V4Co4SiGe3 [P-43m], at 16 GPa by r2SCAN meta-GGA → calculated minimum direct band gap 1.264 eV
3R-TaSe2 [R3m], at 6 GPa by r²SCAN+D3(BJ) → lowest optical-branch frequency at the BZ center (negative for an imaginary mode) 151.7 1/cm
rhombohedral AgBa2NaBr6 [R3] by r2SCAN meta-GGA → cell parameter a 7.785 Å, length of lattice vector c 19.91 Å, D_calc 4.218 g cm⁻³, average nearest-neighbor distance 2.943 Å
ZnSe, -3% uniaxial deformation along [001] by r2SCAN meta-GGA → V/N 22.6 Å3/atom [experimental value: unstrained ZnSe (F-43m): volume 22.55 Å³/atom (diffraction)]
hcp Rh [P63/mmc], at 4 GPa by DFT (PBEsol) → room-temperature resistivity 7.4 μΩ·cm [experimental value: Rh (Fm-3m) at ambient pressure: resistivity 4.5 μΩ cm (293 K, wrought metal)]
rhombohedral Hg3BeTeS3 [R3m], -2.4% strain along [1-100], no Poisson relaxation by DFT (PBEsol) → calculated bandgap 0.38 eV
α-Ti [P63/mmc], +3% shear strain between [11-20] and [1-100] by TM → average DOS within approximately ±0.2 eV of the Fermi level 1.061 states/eV per atom, ⟨vF⟩ 2.826 10⁵ m/s, E(ε) − E(0) 3.081 meV per atom, shear stress τ 1.719 GPa
CsCd4P3 [P4/mmm] by PET-OMat-S (machine-learned potential) → C44 7.12 GPa, Poisson's ratio νH in the Hill approximation 0.272, polycrystalline longitudinal sound velocity 2.985 km/s, polycrystalline transverse sound velocity 1.671 km/s, elastic Debye temperature θD 184.5 K
Pd7In [I4/mmm], +3% uniaxial strain along [100] by r2SCAN meta-GGA → lowest optical-branch frequency at the BZ center (negative for an imaginary mode) 88.50 1/cm
tetragonal CuIn2O4 [P4/ncc], using the Bi2CuO4 cell parameters by DFT (PBEsol) (remark: without LO-TO splitting) → maximum zone-center phonon frequency (no LO-TO splitting) 493 1/cm
C15 Cr2Ti, +1% strain along [111], no Poisson relaxation by PET-OMat-S (machine-learned potential) → lowest optical-branch frequency at the BZ center (negative for an imaginary mode) 226.9 1/cm
NaSnAs [P3m1] by PET-MAD-S 1.6 (machine-learned potential) → V/N 27.2 Å3/atom
trigonal Be2LiKSb2 [P-3m1] by DFT (PBEsol) → harmonic mean of the directional hole effective masses 0.281 m0, Voigt–Reuss–Hill shear modulus 24.36 GPa, E_VRH 60.38 GPa, C11 110.4 GPa, C12 20.79 GPa
LaYSe3 [Pnma] by PET-OMat-S+D3(BJ) (machine-learned potential) → V/N 27.5 Å3/atom
NbAg2 [P6/mmm] by r²SCAN-L → V/N 17.4 Å3/atom
trigonal MoTi4Nb [P3m1] by rMS-RPBEl → V/N 16.8 Å3/atom
cubic InN, (110) in-plane biaxial strain of -1.5% by HSE06 hybrid DFT → V/N 15.2 Å3/atom [experimental value: unstrained InN (P63mc): volume 15.39 Å³/atom (diffraction)]
trigonal W5Ti4 [P-3m1] by r2SCAN meta-GGA → D_calc 12.80 g cm⁻³, average nearest-neighbor distance 2.609 Å, cell parameter a 4.541 Å, length of lattice vector c 8.068 Å, mean Ti-site bond distance (CN = 14) 2.934 Å
CuYTe2 [I-42d] by HSE06 hybrid DFT → calculated minimum direct band gap 2.233 eV
monoclinic NbCaBa2O6 [C2/m] by MACE-MPA-0 (machine-learned potential) → V/N 15.9 Å3/atom
cubic PbFeMn2 [F-43m] by PBEsol+DMFT (remark: not the ground state) → maximum dynamically screened moment of a d shell in the paramagnetic state 3.711 Bohr magnetons, maximum short-time (τ = 0) d-shell moment 3.827 Bohr magnetons
rhombohedral Al2In3AsSb4 [R3m] by PBEsol+D3(BJ) → V/N 30.1 Å3/atom
tetragonal ZnAgLi2Ba [I4mm] by DFT (PBEsol) → average DOS within approximately ±0.2 eV of the Fermi level 0.529 states/eV per atom
trigonal B3N2As [P3m1] by r2SCAN meta-GGA → average DOS within approximately ±0.2 eV of the Fermi level 0.072 states/eV per atom
Sr2LuPO6 [Fm-3m], started as Fm-3m by DFT (PBEsol) → lowest optical-branch frequency at the BZ center (negative for an imaginary mode) 51.64 1/cm, mean electronic dielectric constant ε∞ 4.157, mean long-wavelength refractive index 2.039, birefringence Δn (ne − no) 0.000
orthorhombic Al4PtIr3 [Pmmm] by N12 → formation energy -0.92 eV atom⁻¹
AlB2-type CrB2 [P6/mmm] by OFR2 → magnetic moment 0.58 μB/atom
hexagonal CuCN [P6mm] by r²SCAN+D3(BJ) (remark: doubtful: it relaxed to a cell whose proportions differ from the given one's by over 8%) → formation energy 0.35 eV atom⁻¹ [experimental value: CuCN (phase not stated): formation enthalpy 96.2 kJ/mol (298 K)]
NaAlTe2 [R-3m] by DFT (PBEsol) → V/N 26.6 Å3/atom
Lu3CuAg2O6 [C2/m] by DFT (PBEsol) → effective mass of electrons 0.56 m0
Rb3AlGa2O6 [C2/m] by r2SCAN meta-GGA → V/N 12.8 Å3/atom
monoclinic ordered Cs0.4Li0.6At [C2/m] by HSE06 hybrid DFT → smallest first-neighbour distance of astatine 2.801 Å, longest At–X distance (X = first-shell neighbor) 2.858 Å